With SCAN0, we obtain for SnAl2ZnN4 (space group I-4) a calculated direct band gap of 4.002 eV.
With DFT (PBEsol), we obtain for PdTa3 (space group Pm-3n) a bulk modulus B of 223 GPa.
With DFT (PBEsol), we obtain for Sc3LaS4 (space group Pm-3m) a bulk modulus B of 99 GPa.
Calculations on Ni3Sc2Ca (space group P4/mmm) with SevenNet-l3i5 (machine-learned potential) yield an average volume per atom of 17.6 Å³/atom.
With SOGGA11, we obtain for GeSiC2 (space group R3m) (+1% uniaxial strain along [0001]) a strain energy of 1.522 meV atom⁻¹ and an axial stress under uniaxial loading (tensile positive) of 4.330 GPa.
With BEEF-vdW, we obtain for PdTe5 (space group P2/m) (sheared by +5.4% between the [100] and [010] axes) an electronic density of states near the Fermi level (within about 0.2 eV) of 0.417 states/eV per atom, a strain energy of 4.949 meV atom⁻¹ and a shear stress of 1.052 GPa.
With DFT (PBEsol), we obtain for Sn3AgSr (space group I4mm) a formation energy of -0.38 eV atom⁻¹.
With HSE06 hybrid DFT, we obtain for K2TeBr4I2 (space group I4/m) a calculated direct band gap of 2.835 eV, a hole effective mass (harmonic mean over directions) of 1.084 m_e, a Hill-averaged shear modulus GH of 3.98 GPa, a Young's modulus E in the Hill approximation of 10.19 GPa, a C11 of 11.03 GPa and a C12 of 3.52 GPa.
Calculations on HgSr2O2Cl2 (space group C2/m) (under biaxial strain of +0.5% in the (001) plane) with DFT (PBEsol) (remark: without LO-TO splitting) yield a highest phonon wavenumber at q = 0 (without LO–TO splitting) of 600 1/cm.
With r2SCAN meta-GGA, we obtain for TiSc4O8 (space group C2/m) (under biaxial strain of -1.5% in the (010) plane) a strain energy of 4.708 meV atom⁻¹ and an average in-plane stress (tensile positive) of -4.182 GPa.
Calculations on ZnB2GeO6 (space group R-3) with r2SCAN meta-GGA yield a calculated direct band gap of 4.944 eV.
With PET-OMat-S (machine-learned potential), we obtain for PtPd2NiV8 (space group C2/m) an average volume per atom of 13.6 Å³/atom.
With mTASK, we obtain for NaLiSe (space group R-3m) a hole effective mass (harmonic mean over directions) of 0.949 m_e.
Calculations on AgCa2As (space group Fm-3m) with BEEF-vdW yield an average volume per atom of 25.2 Å³/atom.
With PET-MAD-S 1.6 (machine-learned potential), we obtain for Ga3In3Sb2As4 (space group Cm) a formation energy of -0.31 eV atom⁻¹.
With DFT (PBEsol), we obtain for RhAuMnHf (space group F-43m) an electronic density of states near the Fermi level (within about 0.2 eV) of 0.728 states/eV per atom, an average Fermi velocity of 5.096 10⁵ m/s, a degree of spin polarisation around EF of -21.96 %, a C11 of 161.5 GPa, a C12 of 171.2 GPa and a C44 of 61.70 GPa.
Calculations on ZnNiV4 (space group P4/mmm) with HSE06 hybrid DFT yield an electronic density of states near the Fermi level (within about 0.2 eV) of 0.637 states/eV per atom.
In the lab, AlSb (F-43m) shows a volume of 28.86 Å³/atom (diffraction). Calculations on AlSb (space group F-43m) with DFT (PBEsol) yield an average volume per atom of 29.3 Å³/atom.
With HSE06 hybrid DFT, we obtain for MoKCs2Br4F2 (space group I4/mmm) a formation energy of -1.96 eV atom⁻¹.
With vdW-DF, we obtain for AlGeSi6 (space group R3) an electronic density of states near the Fermi level (within about 0.2 eV) of 0.223 states/eV per atom.
Calculations on Mo4Se3 (space group R-3m) with HSE06 hybrid DFT yield a calculated energy band gap of 0.00 eV.
Calculations on MgSc4Zr (space group P4/mmm) with DFT (PBEsol) yield an average volume per atom of 23.0 Å³/atom.
Calculations on VW2C3 (space group Cm) with DFT (PBEsol) yield a lowest ω_opt(Γ) (< 0 if imaginary) of 179.9 1/cm, an electron-phonon coupling strength λ of 0.441 and an electronic mean free path at T = 300 K of 4.880 nm.
Calculations on SnGaZn2Cd4La2 (space group C222) with HSE03 yield a lowest ω_opt(Γ) (< 0 if imaginary) of -25.23 1/cm.